DFT results

trigonal NaRhS2 in P-3m1, trigonal, uniaxially strained by +2% along [11-20], zero transverse strain
functional: DFT-HSE06
calculated VBM–CBM gap: 2.05 eV

tetragonal LaSc2Mg3 in P4/mmm, tetragonal
functional: DFT-PBEsol
calculated VBM–CBM gap: 0.00 eV

cubic Nb6NiPt in Pm-3, cubic
functional: DFT-r2SCAN
density: 10.01 g/cm3
mean distance to the closest neighbouring atom: 2.624 Å
unit-cell parameter a: 5.125 Å
mean distance d_avg of the 14 nearest atoms from the Nb site: 2.978 Å

orthorhombic Nb3B4 in Immm, orthorhombic, -2.4% (100) biaxial strain
functional: DFT-r2SCAN
calculated VBM–CBM gap: 0.00 eV
observed: unstrained Nb3B4 (Immm): band gap 0 eV (metallic, no gap)

monoclinic CoAuBi3 in P2_1/m, monoclinic
functional: DFT-PBEsol
remark: without LO-TO splitting
highest optical phonon frequency at Γ: 239 1/cm

rhombohedral CuO in R3m, rhombohedral
functional: DFT-r2SCAN
mean atomic volume: 11.1 Å^3/atom
observed: CuO (C2/c): volume 9.85 Å³/atom (diffraction)

GaSiO3 in P-31m
functional: DFT-HSE06
me*: 0.38 m₀

hexagonal ZnAl3 in P-6m2, hexagonal
functional: DFT-r2SCAN
density of electronic states g(E) within roughly 0.2 eV on either side of the Fermi level: 0.389 states/eV per atom
Fermi-surface average of vF: 10.70 10⁵ m/s
isotropically averaged Drude plasma energy: 10.61 eV
unscreened plasma energy in the basal plane: 10.61 eV
ωp ∥ c: 10.62 eV
⟨ρλ⟩ (orientational average): 6.162 10⁻¹⁶ Ω m²

monoclinic AuAgIn2 in Pm, monoclinic
functional: N12
mean atomic volume: 20.5 Å^3/atom

Ge5SSeTe3 in Cm, +2% biaxial strain in the (001) plane
functional: r2SCAN+SOC
calculated Eg (direct): 0.893 eV

tetragonal BaAlAu2Zn in I-4m2, tetragonal
functional: MACE-MPA-0 (machine-learned potential)
heat of formation: -0.55 eV per atom

tetragonal RbMgTlF4 in I4mm, tetragonal, -2.4% (001) biaxial strain
functional: DFT-HSE06
calculated Eg (direct): 5.163 eV

AlPSSe3 in P1
functional: DFT-PBEsol
heat of formation: -0.41 eV per atom

tetragonal TiZn in P4/mmm, tetragonal
functional: DFT-r2SCAN
unit-cell parameter a: 2.811 Å
unit-cell parameter c: 3.882 Å
density: 6.129 g/cm3
mean distance to the closest neighbouring atom: 2.778 Å
average distance d_avg from Ti to the 12 nearest atoms: 2.789 Å

LaNi2Ga in R-3m
functional: DFT-HSE06
remark: doubtful: it includes the strain energy of another functional's geometry
heat of formation: -0.54 eV per atom

orthorhombic SiC in Imm2, orthorhombic, at 4 GPa
functional: GFN1-xTB (tight binding)
remark: without LO-TO splitting
highest optical phonon frequency at Γ: 856 1/cm
observed: SiC (3-layer polytype, F-43m) at ambient pressure: highest zone-centre phonon 795 cm⁻¹ (Raman)

triclinic CsKSb2STe2Se in P1, triclinic
functional: DFT-r2SCAN
me*: 0.86 m₀

ScY4N5 in I4/m
functional: TASK
remark: doubtful
me*: 0.26 m₀

La2Au in P-3m1
functional: DFT-r2SCAN
softest optical mode frequency at q = 0 (negative if unstable): 50.96 1/cm

Cd3HgSTe3 in P3m1, -0.5% uniaxial strain along [11-20]
functional: SOGGA11-X
mean atomic volume: 33.3 Å^3/atom

rhombohedral LuHI in R-3m, rhombohedral
functional: BEEF-vdW
heat of formation: -0.96 eV per atom

tetragonal Ti3FeRh2 in P4/mmm, tetragonal
functional: HSEsol
mean atomic volume: 13.7 Å^3/atom

monoclinic InAl4Sb2P3 in Cm, monoclinic
functional: LDA (VWN)
remark: doubtful: it includes the strain energy of another functional's geometry
energy relative to the composition-weighted average of InAl4Sb5 and InAl4P5 in their Cm forms: 43.43 meV/atom

orthorhombic Pb2OFBr in Cmme, orthorhombic
functional: DFT-HSE06
heat of formation: -1.54 eV per atom